First-principles data

Calculations on LaPtAu (Pmma) with r2SCAN+rVV10 yield a crystal density of 12.79 g cm⁻³, an energy above the convex hull of competing phases of 51 meV atom⁻¹, a cohesive energy E_c of 5.68 eV per atom and a density of states at the Fermi level of 0.47 per eV per atom. With r2SCAN+rVV10, we obtain for the thallium cadmium telluride Tl2Cd3Te4 (P-4m2, No. 115) an atomic volume of 34.3 Å^3/atom. With r2SCAN+rVV10, we obtain for CoMnSe2 (P-4m2) a max. atomic moment of 4.18 Bohr magnetons, a μ_0M of 0.00 T and a lowest energy among non-FM spin configurations, referenced to FM of -180 meV per magnetic atom. Calculations on intermetallic Pd8Au (I4/mmm, No. 139) with DFT-r2SCAN yield a crystal density of 12.70 g cm⁻³, an energy above the convex hull of competing phases of 7 meV atom⁻¹, a cohesive energy E_c of 4.04 eV per atom and a density of states at the Fermi level of 1.53 per eV per atom. Calculations on U3Ni4Ge4 (Immm) with DFT-r2SCAN yield a crystal density of 10.66 g cm⁻³, an energy above the convex hull of competing phases of 32 meV atom⁻¹, a cohesive energy E_c of 5.09 eV per atom and a density of states at the Fermi level of 0.91 per eV per atom. Measurements on Li2AgGe (R-3m) find a volume of 15.20 Å³/atom (150 K, diffraction). With DFT-r2SCAN, we obtain for Li2AgGe (R-3m) an atomic volume of 15.2 Å^3/atom. Calculations on Ba1 Ge1 Mn4 Se3 (Amm2, No. 38) with DFT-r2SCAN yield a crystal density of 4.31 g cm⁻³ and a cohesive energy E_c of 3.62 eV per atom. Experimentally, LaBr3 (P63/m) has an optical gap of 5.4 eV (10 K, synchrotron luminescence excitation spectra). Calculations on LaBr3 (lanthanum bromide) (P63/mmc, No. 194) with DFT-HSE06 yield a computed bandgap energy of 3.84 eV. Calculations on the iron nickel arsenide Fe5NiAs6 (C2/m, No. 12) with DFT-r2SCAN yield a crystal density of 7.43 g cm⁻³, a cohesive energy E_c of 3.86 eV per atom and a density of states at the Fermi level of 0.453 per eV per atom. With LDA against the same mixture, we obtain for the lithium thallium gallium fluoride LiTl2GaF6 (Fm-3m, No. 225) (compare: mixture) an E(compound) − E(competing-phase mixture) in DFT-LDA of -9 meV atom⁻¹. With DFT-r2SCAN, we obtain for the cerium zirconium oxide Ce3ZrO8 (P4/mmm, No. 123) an E_form of -3.68 eV per atom. With DFT-r2SCAN, we obtain for the cesium nickel oxide CsNiO2 (C2/c, No. 15) (remark: the magnetic order is undecided) a net spin moment of 0.25 μB per atom. Calculations on intermetallic Eu3Pt4In2 (C2/c, No. 15) with DFT-PBE yield a net spin moment of 2.29 μB per atom. Calculations on K2 O3 Rb2 (Cmmm, No. 65) with r2SCAN+rVV10 yield an atomic volume of 25.8 Å^3/atom. Calculations on intermetallic Cs3Ca2MgBi3 (Cmme, No. 67) with r2SCAN+rVV10 yield a computed direct gap E_g^dir of 1.44 eV. Measurements on ZnSb (Pbca) find a density of 6.41 g/cm³. Calculations on orthorhombic zinc monoantimonide with DFT-r2SCAN yield a crystal density of 6.35 g cm⁻³, an energy above the convex hull of competing phases of 1 meV atom⁻¹ and a cohesive energy E_c of 2.08 eV per atom.